First-principles data

Q: What does DFT-PBEsol give for Ag2O3 (#43) (-0.5% strain applied along the [001] axis)?
A: The lattice parameter along the a axis is 10.45 Å, the lattice parameter b is 12.85 Å, the lattice parameter c is 3.665 Å, the density is 7.120 g/cm^3, the mean distance to the closest neighbouring atom is 1.978 Å and the minimum first-shell coordination distance d_min of Ag is 1.956 Å.
Measurements on Ag2O3 (Fdd2) find a = 10.49, b = 12.869, c = 3.664 Å (diffraction, on the paper's own axes). Measurements on unstrained Ag2O3 (Fdd2) find a density of 7.084 g/cm³.

Q: What does DFT (LDA) give for GaInBN3 (#156)?
A: The electronic density of states near the Fermi level (within about 0.4 eV) is 0.385 states/eV per atom.

Task: estimate the PET-OMAD-S (machine-learned potential) result for AlB5N4Sb2 (#8) (remark: without LO-TO splitting).
Answer: top zone-centre optical mode 1332 1/cm

Task: estimate the WC result for β-tin-type InSb.
Answer: electronic density of states near the Fermi level (within about 0.2 eV) 0.415 states/eV per atom and average Fermi velocity 11.76 10⁵ m/s

Q: What does EAM (force field) give for C15 TiCo2 (Fd-3m)?
A: The V/N is 13.1 Å3/atom.
As measured, TiCo2 (Fd-3m) has a volume of 12.55 Å³/atom (diffraction).

Task: estimate the PET-OMat-S (machine-learned potential) result for NbTi3Si2Ge2 (Pmmm) (+2.25% uniaxial strain along [010], other dimensions held).
Answer: E_strain 3.671 meV atom⁻¹ and uniaxial tensile stress (negative in compression) 3.333 GPa

Task: estimate the DFT-r2SCAN result for In10GaSn (#5) (remark: doubtful: it includes the strain energy of another functional's geometry).
Answer: ΔEf 0.06 eV/atom

Task: estimate the DFT-PBE result for AgCdInSb2 (Cmc21) (-1% biaxial strain in the (001) plane).
Answer: d_max from In to its first coordination shell 3.137 Å and ε⊥ (normal to the (001) plane) 1.056 %

Task: estimate the DFT-PBEsol result for Co3Ni2Si10 (#71) ((001) plane strained biaxially by -2%).
Answer: electronic density of states near the Fermi level (within about 0.4 eV) 0.204 states/eV per atom, E_strain 11.72 meV atom⁻¹ and average in-plane stress (tensile positive) -7.464 GPa

Task: estimate the DFT-PBEsol result for SrScSn2Si2 (#38) ((001) plane strained biaxially by -1.5%).
Answer: d_max from Sn to its first coordination shell 3.622 Å and ε⊥ (normal to the (001) plane) 1.372 %

Task: estimate the PET-MAD-S 1.6+D3(BJ) (machine-learned potential) result for HfSeS (P-3m1) (+1.5% biaxial strain in the (0001) plane) (remark: without LO-TO splitting).
Answer: top zone-centre optical mode 311 1/cm

Task: estimate the HSE06@PBE result for ordered RuGe0.25Si0.75 (#146).
Answer: calculated band gap 0.36 eV